First-principles data

ZrPtS<sub>3</sub>Te (P3m1), (0001)-plane biaxial strain: +1% | rVV10 (remark: without LO-TO splitting) | highest zone-center phonon 295 cm-1
scandium aluminate (ScAlO<sub>3</sub>) (P2<sub>1</sub>/m) | r2SCAN+D3(BJ)-ATM (remark: without LO-TO splitting) | highest zone-center phonon 818 cm-1
CaAg<sub>2</sub>La (Fm-3m) | r²SCAN (remark: without LO-TO splitting) | highest zone-center phonon 165 cm-1
sulphur dioxide (SO<sub>2</sub>) (P2<sub>1</sub>2<sub>1</sub>2<sub>1</sub>), P = 8 GPa | r2SCAN+D3(BJ) (remark: without LO-TO splitting) | highest zone-center phonon 1316 cm-1 [experiment: SO2 (Aea2) at ambient pressure: highest zone-centre phonon 1322 cm⁻¹ (infrared absorption)]
Sn2PtS4Se2 (C2/m), -1% biaxial strain in the (100) plane | PET-OMat-S+D3(BJ) (machine-learned potential) (remark: without LO-TO splitting) | highest zone-center phonon 329 cm-1
BaSrBiVO<sub>6</sub> (R3) | PET-OMat-S (machine-learned potential) (remark: without LO-TO splitting) | highest zone-center phonon 703 cm-1
SnS2 (Fd-3m) | r²SCAN (remark: without LO-TO splitting) | highest zone-center phonon 322 cm-1 [experiment: SnS2 (P-3m1): highest zone-centre phonon 339 cm⁻¹ (single crystal, room-temperature far-infrared reflectivity)]
VPd<sub>2</sub>Pt (P4/mmm) | SevenNet-l3i5 (machine-learned potential) (remark: without LO-TO splitting) | highest zone-center phonon 224 cm-1
AlNiP (P-6m2), lattice parameters set to MgNiP values | GAM (remark: without LO-TO splitting) | highest zone-center phonon 387 cm-1
BaPd<sub>2</sub>Au<sub>4</sub> (I4/mmm) | PET-MAD-S 1.6 (machine-learned potential) (remark: without LO-TO splitting) | highest zone-center phonon 184 cm-1
ordered Mg<sub>0.25</sub>Zn<sub>0.75</sub>O (R3m) | r²SCAN (remark: without LO-TO splitting) | highest zone-center phonon 616 cm-1
A15 Ta<sub>3</sub>Au (Pm-3n) | r²SCAN (remark: without LO-TO splitting) | highest zone-center phonon 224 cm-1
Ba2Cd2Au4ZnCu (C222) | PET-MAD-S 1.6 (machine-learned potential) (remark: without LO-TO splitting) | highest zone-center phonon 144 cm-1
In2Al2AsP3 (P3m1) | PET-MAD-S 1.6+D3(BJ) (machine-learned potential) (remark: without LO-TO splitting) | highest zone-center phonon 445 cm-1
SrPt<sub>3</sub>Si<sub>2</sub> (P6/mmm), lattice parameters set to SrPt<sub>3</sub>Ga<sub>2</sub> values | r²SCAN (remark: without LO-TO splitting) | highest zone-center phonon 289 cm-1
OsGa<sub>3</sub> (P4<sub>2</sub>/mnm), P = 6 GPa | r²SCAN (remark: without LO-TO splitting) | highest zone-center phonon 328 cm-1
InAl<sub>3</sub>N<sub>2</sub>P<sub>2</sub> (P3m1) | PET-OMat-S (machine-learned potential) (remark: without LO-TO splitting) | highest zone-center phonon 645 cm-1
Zr<sub>3</sub>S<sub>4</sub>Te<sub>2</sub> (P-3m1), P = 1.5 GPa | r2SCAN+rVV10 (remark: without LO-TO splitting) | highest zone-center phonon 328 cm-1
MnAl (Pm-3m), +2% biaxial strain in the (111) plane | GGA-PBEsol (remark: without LO-TO splitting) | highest zone-center phonon 360 cm-1
CdTl4P4S (R3m), at 0.5 GPa | SevenNet-l3i5 (machine-learned potential) (remark: without LO-TO splitting) | highest zone-center phonon 308 cm-1
Ni<sub>5</sub>Al<sub>3</sub> (Cmmm), (100)-plane biaxial strain: +1% | GGA-PBEsol (remark: without LO-TO splitting) | highest zone-center phonon 403 cm-1
LaMn<sub>2</sub>Si<sub>2</sub> (I4/mmm) | HISS (remark: doubtful; without LO-TO splitting) | highest zone-center phonon 360 cm-1
CsCl-type NiMn, +4.5% axial strain along [001] at fixed cross-section | MEAM (force field) (remark: without LO-TO splitting) | highest zone-center phonon 301 cm-1
4H-silicon carbide, (10-10)-plane biaxial strain: -0.5% | r²SCAN (remark: without LO-TO splitting) | highest zone-center phonon 939 cm-1 [experiment: unstrained SiC (3C (zinc blende), F-43m): highest zone-centre phonon 797.5 cm⁻¹ (292 K, FTIR reflectance)]
Rb<sub>2</sub>TeBr<sub>4</sub>I<sub>2</sub> (C2/m) | GGA-PBEsol (remark: without LO-TO splitting) | highest zone-center phonon 189 cm-1
MoCo<sub>2</sub>Au<sub>2</sub> (P-3m1) | r²SCAN (remark: without LO-TO splitting) | highest zone-center phonon 201 cm-1
PdTeO3 (P21/m), -0.5% biaxial strain in the (001) plane | r2SCAN+rVV10 (remark: without LO-TO splitting) | highest zone-center phonon 700 cm-1
WSnO4 (Pnna), +1% biaxial strain in the (001) plane | PET-OMat-S (machine-learned potential) (remark: without LO-TO splitting) | highest zone-center phonon 894 cm-1 [experiment: unstrained WSnO4 (Pnna): highest zone-centre phonon 778 cm⁻¹ (powder, micro-Raman spectroscopy)]
tetragonal barium peroxide (I4/mmm), (110)-plane biaxial strain: -3% | r²SCAN (remark: without LO-TO splitting) | highest zone-center phonon 938 cm-1 [experiment: unstrained BaO2 (I4/mmm): highest zone-centre phonon 843 cm⁻¹ (powder, Raman)]
β-Ga2Se3 (Cc), +4.5% biaxial strain in the (010) plane, other dimensions held | r²SCAN (remark: without LO-TO splitting) | highest zone-center phonon 271 cm-1
BaIrRh (Imma) | HSE (remark: without LO-TO splitting) | highest zone-center phonon 174 cm-1
MgLaZnIn (F-43m) | GGA-PBEsol (remark: without LO-TO splitting) | highest zone-center phonon 180 cm-1